First-principles data

crystal & symmetry & case & method & result & measured \\
\hline
Co2AuSn & P4/mmm & - & PBEsol & DOS near E$_{F}$ (about ±0.2 eV) 0.806 states/eV per atom; ⟨v$_{F}$⟩ 2.045 10⁵ m/s; spin polarization around the Fermi energy -64.98 %; largest local magnetic moment (spin contribution) 0.646 μB & - \\
V4PbC2As & P-6m2 & - & PET-OMat-S (machine-learned potential) & mean atomic volume 13 Å3/atom & - \\
orthorhombic CsPbBr$_{3}$ & - & under uniaxial strain of +2% in the [001] direction, other dimensions fixed & r2SCAN & strain energy 0.942 meV/atom; uniaxial stress (tension positive) 0.429 GPa & - \\
CdCN2 & R-3m & - & r2SCAN & cell parameter a 3.556 Å; c-axis length 14.58 Å; crystallographic density D$_{x}$ 4.754 g/cm^3; mean nearest-neighbor separation 1.517 Å & a = 3.532, c = 14.555 Å (diffraction) \\